Calculated properties

hybrid DFT (HSE06) run on thallium antimony sulfide [P2_1/m] finished: volume per atom = 27 Å³/atom; vs measured: TlSbS2 (P-1): volume 26.66 Å³/atom (diffraction)
r2SCAN+rVV10 run on lithium rhodanide [Amm2] finished: volume per atom = 22 Å³/atom
r2SCAN+rVV10 run on AgSr2LiH6 [Fm-3m] finished: volume per atom = 12 Å³/atom
DFT (r2SCAN) run on NiYbGeF [P4/nmm] finished: volume per atom = 15 Å³/atom
DFT (r2SCAN) run on ScAl2CON [R-3m] finished: volume per atom = 11 Å³/atom
r2SCAN+D4 run on zavaritskite (bismuth oxide fluoride) finished: volume per atom = 14 Å³/atom; vs measured: volume 14.66 Å³/atom (diffraction)
DFT (r2SCAN) run on LaNiO2 [P4/mmm] finished: volume per atom = 13 Å³/atom
DFT (r2SCAN) run on Pb2LiCsTe3 [R3m] finished: volume per atom = 37 Å³/atom
DFT (r2SCAN) run on Pt2SrGe2 [I4/mmm] finished: volume per atom = 20 Å³/atom
optB86b-vdW run on rhodium oxyhydroxide [Pmn2_1] finished: volume per atom = 8 Å³/atom
r2SCAN+rVV10 run on Bi2SbSe3 [P-3m1] finished: volume per atom = 30 Å³/atom
DFT (r2SCAN) run on CoFe4MnSi2 [Pmm2] finished: volume per atom = 11 Å³/atom
DFT-PBEsol run on hafnium phosphide [Fm-3m] finished: volume per atom = 17 Å³/atom
DFT-PBE run on Tl2LiNa2 [I4/mmm] finished: volume per atom = 27 Å³/atom
DFT (r2SCAN) run on WNa3N3 [Cc] finished: volume per atom = 15 Å³/atom; vs measured: volume 15.37 Å³/atom (293 K, diffraction)
r2SCAN+rVV10 run on ordered K0.5Na0.5AsH2 [C2] finished: volume per atom = 18 Å³/atom
DFT (r2SCAN) run on Mg4Li7N5 [R-3m] finished: volume per atom = 10 Å³/atom
r2SCAN+rVV10 run on VOBrCl [C2] finished: volume per atom = 20 Å³/atom
DFT-PBEsol run on Zr2Hf2CN3 [R-3m] finished: volume per atom = 12 Å³/atom
r2SCAN+rVV10 run on Bi2PtKRb [Cmcm] finished: volume per atom = 35 Å³/atom
DFT (r2SCAN) run on ZnHgAgHo [F-43m] finished: volume per atom = 20 Å³/atom
DFT (r2SCAN) run on ordered Sr0.75Ca0.25 [Pm-3m] finished: volume per atom = 53 Å³/atom
r2SCAN+rVV10 run on Cs2HfCl4F2 [C2/m] finished: volume per atom = 29 Å³/atom
DFT (r2SCAN) run on TlP2ON3 [Ima2] finished: volume per atom = 13 Å³/atom
DFT (r2SCAN) run on Cr2YSi2C [P4/mmm] finished: volume per atom = 14 Å³/atom
DFT (r2SCAN) run on post-perovskite IrNaO3 finished: volume per atom = 11 Å³/atom
DFT (r2SCAN) run on BaK [P-3m1] finished: volume per atom = 72 Å³/atom
r2SCAN+rVV10 run on LiKSiF6 [P312] finished: volume per atom = 13 Å³/atom
DFT (r2SCAN) run on In2CuMg3 [P4/mmm] finished: volume per atom = 20 Å³/atom
DFT (r2SCAN) run on K2NiF4-type barium orthostannate finished: volume per atom = 16 Å³/atom; vs measured: volume 16.17 Å³/atom (diffraction)
r2SCAN+rVV10 run on BiAu2P2 [C2/m] finished: volume per atom = 22 Å³/atom
DFT (r2SCAN) run on Al2CuPd [Fm-3m] finished: volume per atom = 14 Å³/atom